Simulation summary

P_Se in 1T-TaSe2 (biaxial ε∥ = -3% on (0001), 25% P) was studied in r2SCAN+rVV10, where its DOS near EF (about ±0.4 eV) equals 0.387 states/eV per atom. Hf substituting for Sc in C15 ScAl2 [Fd-3m] (25% Hf) was studied in PBE, where its DOS near EF (about ±0.4 eV) equals 0.475 states/eV per atom. ferroelectric TaLiO3 was studied in r2SCAN, where its highest Γ-point phonon frequency of the simulation cell equals 917.4 cm⁻¹. Within PBE, the (001) surface of YInN2 [I41/amd] (4.7 Å film) is found to have a work function Φ of 3.8 eV. orthorhombic ZrHfN [Cmmm, #65] was studied in SevenNet-0 (machine-learned potential), where its ΔHf equals -1.3 eV atom⁻¹. A 2D slab of monoclinic SnHf2S3Se3 [Cm, #8] (1 monolayer) was studied in PBE0@PBE, where its computed direct gap Eg,dir equals 2.387 eV. Within PBEsol, Al_Si in orthorhombic MgSiN2 (x_Al = 12.5%) (remark: doubtful: the moment doesn't fit the electron count, so bands are partly filled on this k-mesh) is found to have a net spin magnetisation per cell of 0.524 μB and a largest local magnetic moment (spin contribution) of 0.046 μB. Within PBEsol, a neutral Pd vacancy (8-fold site) in LaPd5 [P6/mmm] (36-atom cell, La-rich) is found to have a formation energy E_f of 0.9 eV. Within GFN1-xTB (tight binding), monoclinic SnSi5Ge6 [Pm, #6] (remark: doubtful: the gap is so narrow that the bands may be inverted) is found to have an electron effective mass of 0.34 mₑ. Within PBEsol, the (1 1 0) cubic InCuAuLi surface [F-43m, #216] (slab thickness = 8.8 Å) is found to have a work function Φ of 3.8 eV. F_O in orthorhombic CuLi2O2 [Immm, #71] (x_F = 25%) was studied in PBE, where its cell length a equals 3.008 Å, its unit cell dimension b equals 3.715 Å, its c-axis length equals 9.458 Å, its average distance from the impurity site to the 6 nearest atoms equals 2.078 Å and its per-atom volume change ΔV/V0 equals 4.883 %. The (11-20) surface of R8 Ge [R-3] (12.5 Å film, hydrogen-capped) was studied in PBE, where its ionisation energy equals 4.4 eV. Within LDA, the (0 1 0) M'-TaYO4 surface (slab thickness = 16.6 Å) is found to have an ionisation energy of 7.7 eV. Within PET-MAD-S 1.6 (machine-learned potential), cubic SrF2 [Fm-3m, #225] is found to have an atomic volume of 16 A^3/atom. Experiment gives it a volume of 16.26 Å³/atom (diffraction). Within HSE06, Sb_Te (next to 2 Cd, 1 Mg and 1 Zn) in orthorhombic ZnCd3Mg2Te6 [C222, #21] (x_Sb = 8.33%) (remark: doubtful) is found to have a net spin magnetisation per cell of 1 μB. Neutral Vac_Si (next to 2 Si and 6 Zr) in orthorhombic ZrSi2 [Cmcm, #63] (30-atom simulation cell) was studied in WC, where its DOS near EF (about ±0.4 eV) equals 0.263 states/eV per atom. Within PBEsol, the (1 0 0) tetragonal Mn2Sb surface [P4/nmm, #129] (slab thickness = 7.7 Å) (remark: not the ground state) is found to have a work function Φ of 4.3 eV. Within PBEsol, Co_Ni (next to 4 In and 8 Ni) in tetragonal InNi6Fe [P4/mmm, #123] (x_Co = 8.33%) is found to have a cell length a of 3.596 Å, a c-axis length of 7.127 Å, an average distance from the impurity site to the 12 nearest atoms of 2.596 Å and a per-atom volume change ΔV/V0 of -0.034 %. Within PBE+D3, a sheet of AlBN2 is found to have an ionisation energy of 5.6 eV. Within r2SCAN, monoclinic Mg5PbS2Se4 [Cm, #8] is found to have a ΔHf of -1.3 eV atom⁻¹. the (1 1 0) orthorhombic SnS surface [Pnma, #62] (slab thickness = 5.7 Å) was studied in PBE, where its surface formation energy equals 0.4 J/m2. the (0 0 1) orthorhombic CaCl2 surface [Pnnm, #58] (slab thickness = 4.1 Å) was studied in r2SCAN, where its ⟨dNN⟩ equals 2.626 Å, its slab thickness d between the centres of the outermost atoms equals 2.706 Å and its shortest interatomic distance equals 2.626 Å. Within r2SCAN, chalcopyrite TlCuSe2 is found to have an atomic volume of 26 A^3/atom. When TlCuSe2 (I-42d) is measured, the volume is 24.81 Å³/atom (diffraction). Within r2SCAN, neutral Sn_i in triclinic Sn2Si4CGe5 [P1, #1] (24-atom simulation cell) is found to have a greatest distance moved by any host atom of 1.490 Å.